Calculated properties

With DFT-PBEsol, we obtain for ZrTiN2 [P4/mmm, No. 123] ((001) in-plane biaxial strain of -1.6%) (remark: without LO-TO splitting) a top zone-centre optical mode of 629 cm^-1.

With DFT-r2SCAN, we obtain for NbP [I41md] (+2.25% biaxial strain in the (001) plane) (remark: without LO-TO splitting) a top zone-centre optical mode of 384 cm^-1. Experiment gives unstrained NbP (non-centrosymmetric body-centred tetragonal (NbAs type), I41md) a highest zone-centre phonon of 389.2 cm⁻¹ (single crystal, 300 K, polarized micro-Raman).

With MACE-MPA-0 (machine-learned potential), we obtain for Ge2ScSbTe5 [Cm, No. 8] (remark: without LO-TO splitting) a top zone-centre optical mode of 174 cm^-1.

With DFT-PBEsol, we obtain for rock-salt VC [Fm-3m] (at 3 GPa) (remark: without LO-TO splitting) a top zone-centre optical mode of 579 cm^-1.

With DFT-PBEsol, we obtain for AlW [Cmmm, No. 65] (remark: without LO-TO splitting) a top zone-centre optical mode of 356 cm^-1.

With MACE-MPA-0 (machine-learned potential), we obtain for Pb2CuCdO4 [P4/mmm, No. 123] (remark: without LO-TO splitting) a top zone-centre optical mode of 591 cm^-1.

With EAM (force field), we obtain for L12 PdAu3 [Pm-3m] (remark: without LO-TO splitting) a top zone-centre optical mode of 146 cm^-1.

With SevenNet-0 (machine-learned potential), we obtain for Sr2HfTiO6 [I4/m, No. 87] (remark: without LO-TO splitting) a top zone-centre optical mode of 793 cm^-1.